Simulation summary

Ga4SnSb2Te (I-42m, #121), at 2 GPa by r2SCAN meta-GGA => lattice constant a 6.085 Å, lattice constant c 12.23 Å, density 5.638 g/cm³, mean distance to the nearest neighbour 2.614 Å, shortest distance from Te to its first shell of neighbours 2.712 Å, longest distance from Te to its first shell of neighbours 2.712 Å
FeB-type TiSi (Pnma, #62) by DFT (PBEsol) => density of states within about 0.2 eV of the Fermi level 0.297 states/eV per atom
ZrSn3S8 (R-3m, #166) by DFT (PBEsol) (remark: doubtful) => mean electronic relative permittivity 8.874, long-wavelength refractive index (mean over directions) 2.979
Sr2ScO3Cl (P4/nmm, #129), under uniaxial strain of +3% in the [110] direction by r²SCANh => computed smallest direct gap 5.511 eV
Ge4RuP4 (P1, #1), -3% (001) biaxial strain by HSE06 hybrid DFT => lattice constant a 4.914 Å, lattice constant b 5.592 Å, lattice constant c 6.393 Å, density 5.502 g/cm³, mean distance to the nearest neighbour 2.305 Å, shortest distance from P to its first shell of neighbours 2.270 Å
WPdNi2 (I-4m2, #119) by DFT (PBEsol) => volume 13 Å³ per atom
Pt2Mo-type VNi2 (Immm) by DFT (PBEsol) => density of states within about 0.2 eV of the Fermi level 0.845 states/eV per atom, mean Fermi velocity 3.529 10⁵ m/s, Drude plasma energy (mean over directions) 5.394 eV, resistivity times mean free path, ρλ (mean over directions) 6.714 10⁻¹⁶ Ω m²
MnHfBr6 (R-3, #148) by HISS => largest spin moment on one atom 4.712 μB
Zr2PtIrSi2 (Pmn21, #31) by r2SCAN meta-GGA => elastic Debye temperature 430.6 K
MgZr3N (Pm-3m, #221) by r²SCAN+SOC => volume 18 Å³ per atom
SrCu2Ga (C2/m, #12) by r2SCAN meta-GGA => volume 21 Å³ per atom [expt.: SrCu2Ga (R-3m): volume 20.96 Å³/atom (diffraction)]
SrCu5 (F-43m, #216) by optB88-vdW => density of states within about 0.2 eV of the Fermi level 0.573 states/eV per atom
MgGa2GeN4 (I-42m, #121) by HSE06 hybrid DFT => computed band gap 3.4 eV
Zn2ScGa3O8 (R-3m, #166) by SevenNet-0 (machine-learned potential) => shear modulus (Hill average) 61.35 GPa, Young's modulus (Hill average) 162.7 GPa, elastic constant C11 250.8 GPa, elastic constant C12 115.8 GPa, elastic constant C13 99.87 GPa, elastic constant C33 268.0 GPa
MgMn3SeSTe2 (Pm, #6) by r2SCAN meta-GGA (remark: not the ground state) => mean distance from the Mn site to its 4 nearest neighbours 2.632 Å
Tl2Ga3P3S3 (Pm, #6) by HSE06 hybrid DFT (remark: without LO-TO splitting) => top optical phonon 399 cm⁻¹
SrCaSb2N2 (Pm, #6) by HSE06 hybrid DFT => energy of mixing from CaSbN and SrSbN in the P21/m structure 22.15 meV/atom
LuHfZr2 (Cmmm, #65) by HSE12s => computed band gap 0.0 eV
ordered ZrS1.5Te0.5 (Pm, #6) by HSEsol => computed band gap 0.3 eV
ScTaN2 (R3m) by OFR2 => energy of formation -1.8 eV per atom
SrAl2O4 (Pnma, #62) by DFT (PBEsol) (remark: without LO-TO splitting) => top optical phonon 749 cm⁻¹
Ba2CN2Br2 (C2/m, #12), (001) in-plane biaxial strain of -1.5%, no out-of-plane cell relaxation by HSE06 hybrid DFT => computed band gap 5.1 eV
MgScGa (P63/mmc, #194) by PET-OMat-S (machine-learned potential) => lowest optical phonon at the zone centre (negative if imaginary) 83.98 cm⁻¹
NaPbSeI (R3m) by PET-MAD-S 1.6 (machine-learned potential) => bulk modulus 26 GPa
ScRhAu2 (P4/mmm, #123) by PET-MAD-S 1.6 (machine-learned potential) => elastic constant C44 78.56 GPa, Poisson's ratio (Hill average) 0.340, longitudinal speed of sound in a polycrystal 3.884 km/s, transverse speed of sound in a polycrystal 1.912 km/s, elastic Debye temperature 250.3 K
ZnAl2SeTe3 (P1) by HSE06 hybrid DFT => computed band gap 2.5 eV
Ag2Cu2TiS4 (I-42m, #121) by HSE06 hybrid DFT => computed smallest direct gap 2.817 eV
BaLa2Se3 (P-3m1, #164), [11-20], [0001] shear strain component = +1.2% by HSE06 hybrid DFT (remark: without LO-TO splitting) => top optical phonon 189 cm⁻¹
SnS (Cmc21, #36), -3% (001) biaxial strain by rev-vdW-DF2 => energy relative to the unstrained cell 8.658 meV/atom, mean in-plane stress, positive in tension -1.897 GPa
RbHS (Cmcm, #63), -2% (001) biaxial strain by DFT-LDA => energy relative to the unstrained cell 1.626 meV/atom, mean in-plane stress, positive in tension -0.530 GPa
Ra4Sr2Se3S3 (C2, #5) by r2SCAN meta-GGA => transverse speed of sound in a polycrystal 2.068 km/s, elastic Debye temperature 208.6 K
In4RhCu (I422, #97) by r2SCAN meta-GGA => lowest optical phonon at the zone centre (negative if imaginary) 77.53 cm⁻¹